Calculated properties

At the DFT-PBE level, ordered ZnS0.25Se0.25Te0.5 in #156 shows a mean atomic volume of 25.9 Å³/atom.
At the DFT-PBEsol level, cubic CsPbBr3 in Pm-3m shows a Poisson's ratio νH in the Hill approximation of 0.322, a polycrystalline P-wave velocity of 2.650 km s⁻¹, a transverse sound velocity vt of the polycrystalline aggregate of 1.357 km s⁻¹ and a θD from elastic constants of 131.7 K.
At the SevenNet-0 (machine-learned potential) level, Cr4C3N in #221 (remark: not the ground state) shows an elastic stiffness c11 of 379.1 GPa, an elastic stiffness c12 of 144.8 GPa and an elastic stiffness c44 of -9.90 GPa.
According to DFT-r2SCAN, SrCo2Re2O7 in #155 has a largest atomic spin magnetic moment of 2.460 μ_B.
At the DFT-PBEsol level, ordered Sn0.5Si0.25Ge0.25O2 in #59 shows a mean atomic volume of 10.4 Å³/atom.
At the PBE+D3(BJ) level, CdSnO2 in #99 (under 1 GPa) shows a calculated lowest direct band-gap energy E_dir of 1.010 eV.
According to PW91, Ti12In2TlSn in #187 ([0001] axis strained uniaxially by +1.5%) (remark: doubtful: it includes the strain energy of another functional's geometry) has a strain energy of -1.604 meV/atom.
According to SevenNet-l3i5 (machine-learned potential), Ba2Sb2O5 in #14 (remark: without LO-TO splitting) has a maximum zone-center phonon frequency (no LO-TO splitting) of 655 cm⁻¹.
At the DFT-PBEsol level, ordered PbS0.25Se0.75 in #187 (remark: doubtful) shows a mean high-frequency relative permittivity of 11.55 and a static refractive index n(0) averaged over directions of 3.398.
At the PET-MAD-S 1.6 (machine-learned potential) level, MgCdZnS3 in #156 shows a G_Hill of 38.01 GPa, an aggregate Young's modulus Y (VRH) of 99.38 GPa, an elastic stiffness c11 of 135.9 GPa, an elastic stiffness c12 of 65.45 GPa, an elastic stiffness c13 of 54.02 GPa and an elastic stiffness c33 of 154.8 GPa.
At the rVV10 level, HfPtS4 in P2/m shows a ΔEf of -1.00 eV per atom.
At the DFT-r2SCAN level, ordered GeS0.5Te0.5 in #8 (biaxial ε∥ = +1%, (001) plane) (remark: doubtful) shows a cell length a of 7.781 Å.
At the DFT-r2SCAN level, CoZnO2 in #115 shows a largest atomic spin magnetic moment of 2.315 μ_B.
According to r²SCAN+rVV10, ordered Ge0.5Si0.5SbCl in #25 (at the lattice parameters of GeSiAs2Cl2) (remark: doubtful) has a DOS near EF (about ±0.2 eV) of 0.402 states/eV per atom.
According to PBE+U, EuPtAl9 in #194 has a ΔEf of -0.36 eV per atom.
At the DFT-PBEsol level, ordered Sr0.5Ca0.5FeO3 in #123 (remark: doubtful: it includes the strain energy of another functional's geometry) shows a ΔEf of -2.03 eV per atom.
According to PET-OMAD-S (machine-learned potential), ordered NbAs0.5P0.5 in #44 (+5.4% shear, axes [100] and [010]) has a strain energy of 23.41 meV/atom and a shear stress σs of 8.509 GPa.
According to DFT-PBE, ordered AlSe0.5S0.5 in #31 ([100] axis strained uniaxially by -1.6%) has a maximum distance from Se to its first-shell neighbors of 2.466 Å and a mean lateral strain ε_lat of 0.335 %.
According to revPBE+D3(BJ), ordered Rb0.5Na0.5PbBr3 in #123 has a harmonic mean of the directional hole effective masses of 0.117 mₑ.
According to GFN1-xTB (tight binding), In2Al5P7 in #119 has an incompressibility of 70 GPa.
According to r²SCAN+rVV10, ordered SnS1.75Se0.25 in #6 (remark: doubtful) has an electron effective mass m* of 0.36 mₑ.
At the DFT-r2SCAN level, D019 V3Sn in P63/mmc shows a calculated electronic band gap of 0.00 eV. Experimentally, V3Sn (Pm-3n) has a band gap of 0 eV (a metal, no gap).
According to MACE-MPA-0 (machine-learned potential), MgSc2HfO6 in #164 (remark: doubtful: it relaxed to a cell whose proportions differ from the given one's by over 8%) has a G_Hill of 40.49 GPa, an aggregate Young's modulus Y (VRH) of 108.9 GPa, an elastic stiffness c11 of 233.7 GPa, an elastic stiffness c12 of 114.2 GPa, an elastic stiffness c13 of 102.4 GPa and an elastic stiffness c33 of 100.7 GPa.
At the B3LYP level, SiO2 in #5 shows a calculated electronic band gap of 7.70 eV. As measured, SiO2 (amorphous, fused silica) has a band gap of 9.0 eV (298 K).
According to optB88-vdW, GaSn in #119 has a mean atomic volume of 25.0 Å³/atom.
At the DFT-HSE06 level, a sheet of Sn2SiGeSe8 (+4.8% biaxial strain in its plane) shows a calculated lowest direct band-gap energy E_dir of 0.964 eV.
According to DFT-PBEsol, Ta3Nb4C7 in C2/m has a DOS near EF (about ±0.4 eV) of 0.331 states/eV per atom.
At the PET-OMat-S (machine-learned potential) level, CuPt-ordered In0.5Ga0.5As in #160 (biaxial ε∥ = +1.6%, (0001) plane) shows a mean atomic volume of 27.4 Å³/atom.
According to r²SCAN+rVV10, Mn2P2S3Se3 in R3 has a cell length a of 6.198 Å, a lattice parameter c of 19.69 Å, a density of 3.840 g/cm³, a mean nearest-neighbor separation of 2.209 Å, a minimum distance from Mn to its nearest neighbors of 2.606 Å and a maximum distance from Mn to its first-shell neighbors of 2.713 Å.
According to DFT-PBEsol, ordered In0.25Al0.75P0.25As0.75 in #8 has a cell length a of 8.103 Å, a b lattice parameter of 8.091 Å, a lattice parameter c of 6.996 Å, a density of 4.003 g/cm³, a mean nearest-neighbor separation of 2.428 Å and a β (conventional cell) of 125.2 deg.
At the Stillinger-Weber (force field) level, ordered Cd0.5Hg0.5Te in #160 ([0001] axis strained uniaxially by +1.5%) shows a strain energy of 1.252 meV/atom and an axial stress under uniaxial loading (tensile positive) of 0.781 GPa.
According to r²SCAN+rVV10, ScBN2 in #187 has a DOS near EF (about ±0.2 eV) of 0.318 states/eV per atom and a mean Fermi velocity ⟨vF⟩ of 1.914 10⁵ m/s.